First-principles data

Calculations on Al2 In1 N3 (I-4m2) with r2SCAN meta-GGA yield a volume of 12.0 Å³ per atom.

With MACE-MPA-0 (machine-learned potential), we obtain for Pd2AgSn (P4/mmm) a volume of 17.5 Å³ per atom.

With r2SCAN meta-GGA, we obtain for Au1 Pd3 (I4/mmm) (-0.75% (100) biaxial strain) a volume of 15.5 Å³ per atom.

Calculations on Ga1 In1 Ti4 (P-6m2) with PET-MAD-S 1.6 (machine-learned potential) yield a volume of 17.3 Å³ per atom.

Calculations on La5Ag (P4/mmm) with r2SCAN meta-GGA yield a volume of 33.5 Å³ per atom.

Calculations on Al9 Ni2 Ti1 (P-1) with MEAM (force field) yield a volume of 14.9 Å³ per atom.

Calculations on NbWSSe3 (P3m1) with HSE06+D3(BJ) yield a volume of 19.1 Å³ per atom.

With r2SCAN meta-GGA, we obtain for Br1 Cl2 Rb3 (P-3m1) a volume of 37.8 Å³ per atom.

Calculations on Cu2 Ni1 Sn4 (C2/m) with DFT (PBEsol) yield a volume of 18.6 Å³ per atom.

With PET-MAD-S 1.6 (machine-learned potential), we obtain for Ta2MoN3 (R32) (+2% uniaxial strain along [0001]) a volume of 10.6 Å³ per atom.

With LAK, we obtain for Cs1 I2 In1 (R-3m) a volume of 52.6 Å³ per atom.

With r2SCAN+SOC, we obtain for Cu1 H2 Hf2 (I4/mmm) a volume of 11.9 Å³ per atom.

Calculations on Fe3NiB2 (Fmm2) with SevenNet-l3i5 (machine-learned potential) yield a volume of 9.0 Å³ per atom.

Calculations on Mo4 Ta1 (I4/m) (+1.2% (001) biaxial strain) with EAM (force field) yield a volume of 16.2 Å³ per atom.

With vdW-DF, we obtain for low-cristobalite aluminium phosphate (C2221) a volume of 13.8 Å³ per atom. When AlPO4 (P3121) is measured, the volume is 12.86 Å³/atom (diffraction).

Calculations on Ir1 Mo2 Si3 (P4/mmm) (+2% (110) biaxial strain) with vdW-DF-cx yield a volume of 13.9 Å³ per atom.